DFT results

## calcium selenide [R3̄m, #166]
LAK results
remark: doubtful
hole effective mass m_h* harmonically averaged over directions: 1.301 mₑ

## C₅H₄N₂O₃S₂ [P1̄, #2]
HSE12s results
computed E_gap: 3.06 eV

## Fe₈GaC₄ [I4/m, #87]
r2SCAN results
net magnetization: 1.03 μB per atom

## MoV₂C [Cmcm, #63]
r2SCAN results
electronic DOS in a window of about ±0.2 eV centered on the Fermi energy: 0.458 states/eV per atom

## RuIrO₄ [Cmmm, #65], +2% axial strain in the [010] direction
rSCAN results
electronic DOS in a window of about ±0.2 eV centered on the Fermi energy: 0.458 states/eV per atom
total energy per atom referenced to zero strain: 5.331 meV atom⁻¹
uniaxial stress (tension positive): 8.432 GPa

## CrCd₃Te₄ [P4̄3m, #215], keeping the CrCu₃Te₄ lattice
PBEsol results
electronic DOS in a window of about ±0.2 eV centered on the Fermi energy: 0.443 states/eV per atom
spin polarisation near the Fermi level: 91.77 %
largest local spin magnetic moment μ_spin: 3.682 μB

## Si₃P₄ [P4̄3m, #215], keeping the Si₃As₄ lattice
r2SCAN results
Voigt–Reuss–Hill shear modulus: 46.58 GPa
Hill-averaged Young's modulus: 103.5 GPa
elastic stiffness coefficient c11: 92.53 GPa
elastic stiffness coefficient c12: 20.11 GPa
elastic stiffness coefficient c44: 55.14 GPa

## Se₂Te [C2, #5]
BLYP+D3 results
hole effective mass m_h* harmonically averaged over directions: 0.218 mₑ
Voigt–Reuss–Hill shear modulus: 12.17 GPa
Hill-averaged Young's modulus: 29.34 GPa
ν_H: 0.205

## MgAg2SnS4 [I222]
HSE06 results
crystal density: 4.155 g/cm3
⟨d_NN⟩: 2.418 angstrom
unit cell dimension a: 6.545 angstrom
b-axis length: 6.744 angstrom
lattice constant c: 8.819 angstrom
avg. NN distance at the Mg site (4 neighbors): 2.485 angstrom

## V₃MoCo₃Al [P6̄m2, #187]
HSE06 results
computed E_gap: 0.00 eV

## PdPtNiGa [P4/nmm, #129]
mBEEF results
electronic DOS in a window of about ±0.2 eV centered on the Fermi energy: 0.886 states/eV per atom

## copper cadmium germanium sulfide [Pmn2₁, #31], at p = 12 GPa
HSE06 results
unit cell dimension a: 7.451 angstrom
b-axis length: 6.249 angstrom
lattice constant c: 6.097 angstrom
crystal density: 5.152 g/cm3
⟨d_NN⟩: 2.215 angstrom
avg. NN distance at the Cd site (4 neighbors): 2.457 angstrom
expt.: Cu2CdGeS4 (Pmn21): a = 7.692, b = 6.555, c = 6.299 Å (diffraction, on the paper's own axes); Cu2CdGeS4 (orthorhombic, Pmn21) at ambient pressure: density 4.6 g/cm³ (calculated from X-ray cell)